DFT results

Cs4HClBr2 (P2/m) by r²SCAN → elastic Debye temperature θ_D 120.1 K
RuGa2 (P4/mmm) by GGA-PBEsol → elastic Debye temperature θ_D 312.2 K [experiment: RuGa2 (orthorhombic TiSi2 type, Fddd): Debye temperature = 450 K (ceramic, from elastic constants, ultrasonic pulse echo)]
LaZnGa (Imma, No. 74) by PET-OMat-S (machine-learned potential) → elastic Debye temperature θ_D 248.1 K
ScTiP2 (R-3m, No. 166) by GGA-PBEsol → elastic Debye temperature θ_D 573.6 K
La3S4 (Cmmm, No. 65) by GGA-PBEsol → elastic Debye temperature θ_D 278.4 K [experiment: La3S4 (I-43d): Debye temperature = 227 K (calorimetric, low-temperature heat capacity)]
tristrontium diarsenide (Sr3As2) (Immm, No. 71) by PET-OMat-S (machine-learned potential) → elastic Debye temperature θ_D 167.0 K
V5CdC2 (Immm, No. 71) by GGA-PBEsol → elastic Debye temperature θ_D 538.1 K
Rb3ClBr2 (P-3m1, No. 164) by GGA-PBEsol → elastic Debye temperature θ_D 148.0 K
LaNbP2 (R-3m, No. 166), in the LaHfP2 lattice by GGA-PBEsol → elastic Debye temperature θ_D 381.6 K
CaYCo2Ga (Imm2, No. 44) by GGA-PBEsol → elastic Debye temperature θ_D 319.0 K
LiZnBN2 (I-4m2, No. 119) by r²SCAN → elastic Debye temperature θ_D 444.1 K
RaSrSTe (R3m) by r²SCAN → elastic Debye temperature θ_D 200.9 K
Ta2Si (I4/mmm) by HSE → elastic Debye temperature θ_D 368.8 K
PdTeSe (Pmn21) by GGA-PBEsol → elastic Debye temperature θ_D 176.0 K [experiment: PdTeSe (alloy, CdI2-type 1T, Se/Te disordered, P-3m1): Debye temperature = 213 K (calorimetric, specific heat)]
FeHf2Si2 (Immm) by r²SCAN → elastic Debye temperature θ_D 456.4 K
Ga2Al4P3As3 (P3m1) by GGA-PBEsol → elastic Debye temperature θ_D 408.1 K
Ga4NPAs2 (P-4m2, No. 115) by r²SCAN → elastic Debye temperature θ_D 409.2 K
LaVSe4 (I41/a, No. 88) by optPBE-vdW → elastic Debye temperature θ_D 175.2 K
KTaSe2 (P63/mmc, No. 194) by DFT-LDA → elastic Debye temperature θ_D 300.3 K
Zr3GeAs (Cmcm) by r²SCAN → elastic Debye temperature θ_D 293.6 K
Ca2HgO3 (Immm, No. 71) by r²SCAN → elastic Debye temperature θ_D 304.3 K
RbCuMgS2 (Cmme) by r²SCAN → elastic Debye temperature θ_D 207.4 K
NbCo2B4 (Immm, No. 71), in the CrCo2B4 lattice by r²SCAN → elastic Debye temperature θ_D 990.1 K
LaLu2O4 (Cmcm, No. 63) by r²SCAN → elastic Debye temperature θ_D 403.1 K
Rh2Pt2Cu3 (C2/m, No. 12) by GGA-PBEsol → elastic Debye temperature θ_D 343.1 K
Hf2Ni2GaBi (P-4m2, No. 115) by r²SCAN → elastic Debye temperature θ_D 329.8 K
LuGaO3 (Imma, No. 74) by r²SCAN → elastic Debye temperature θ_D 378.7 K
Co3P2O8 (P-1) by r²SCAN → elastic Debye temperature θ_D 445.8 K
HfNi3 (Pmmn, No. 59) by r²SCAN → elastic Debye temperature θ_D 365.5 K
SrCaTiO4 (Cmcm, No. 63), in the SrCaGeO4 lattice by r²SCAN → elastic Debye temperature θ_D 649.1 K
BaSrZr3O8 (Cm, No. 8) by GGA-PBEsol → elastic Debye temperature θ_D 391.4 K
InGaPSb (P2221, No. 17) by optPBE-vdW → elastic Debye temperature θ_D 254.0 K